Simulation summary

crystal, space group, system, functional, remark, result, lab value
corundum-type Ti2O3, R-3c, -, B3LYP, -, volume 11 Å^3/atom, volume 10.44 Å³/atom (diffraction)
chalcopyrite CdSiAs₂, -, geometry optimized with r2SCAN, LC-ωPBE, -, computed smallest valence-to-conduction band separation at the same k-point 5.82 eV, band gap 1.55 eV (chalcopyrite)
siderite (FeCO₃), R3̄c, -, r²SCAN+D4, -, single-crystal elastic constant C33 149 GPa; single-crystal elastic constant C44 42.5 GPa; single-crystal elastic constant C66 55.2 GPa, "C33 125 GPa (by Brillouin spectroscopy), C44 41 GPa (by Brillouin spectroscopy), C66 59 GPa (give or take 3, by Brillouin spectroscopy)"
rhombohedral Na₃Sn₂ClF₆, R3̄c, -, LAK, -, lattice constant a 5.700 Å; c lattice constant 43.331 Å, "a = 5.741, c = 43.503 Å (296 K, X-ray diffraction)"
marcasite FeTe₂, -, -, vdW-DF3-opt2, -, volume 21 Å^3/atom, volume 21.44 Å³/atom (diffraction)
cubic K₂Hg(CN)₄, Fd3̄m, -, B3LYP, -, single-crystal elastic constant C33 21.1 GPa; single-crystal elastic constant C44 3.2 GPa; single-crystal elastic constant C66 3.2 GPa, -
dolomite (CaMg(CO₃)₂), -, -, HSE06 hybrid DFT, -, computed smallest valence-to-conduction band separation at the same k-point 7.73 eV, -
rhombohedral Na₂Ta₄O₁₁ (sodium tantalum oxide), R3̄c, -, r²SCAN+rVV10, -, cohesive energy E_coh 6.97 eV atom⁻¹, -
Ti3GeC2, P63/mmc, -, r²SCAN+D4, -, lattice constant a 3.083 Å; c lattice constant 17.759 Å, "a = 3.07, c = 17.76 Å"
fluorite-type SrF₂, -, -, HSEsol, -, highest zone-center phonon frequency with LO-TO splitting 394 cm⁻¹; νLO(Γ) 394 cm⁻¹, "zone-centre LO phonon 384 cm⁻¹ (fluorite, 80 K)"
LaOBr, P4/nmm, -, revTPSS, -, volume 21 Å^3/atom, volume 21.07 Å³/atom (diffraction)
cubic SiP₂O₇, Pa3̄, -, PBE0, the highest of several, νLO(Γ) 1364 cm⁻¹, -
orthorhombic BaAg₂SnS₄ (barium silver tin sulfide), I222, -, DFT (PBE), -, formation enthalpy -0.8 eV atom⁻¹, -
Sr3Cu2Sc2O5S2, I4/mmm, -, MS2, -, lattice constant a 4.060 Å; c lattice constant 25.884 Å, "a = 4.07, c = 26.02 Å (powder X-ray diffraction)"
VAu2, Cmcm, -, r²SCAN+D4, in its own antiferromagnetic order, net magnetic moment μ 0.0 μB/atom, -
BaHgSe2, Pmc21, -, RPBE, -, lattice constant a 4.505 Å; lattice parameter b 15.474 Å; c lattice constant 7.873 Å, "a = 4.358, b = 14.881, c = 7.59 Å (153 K, diffraction, on the paper's own axes)"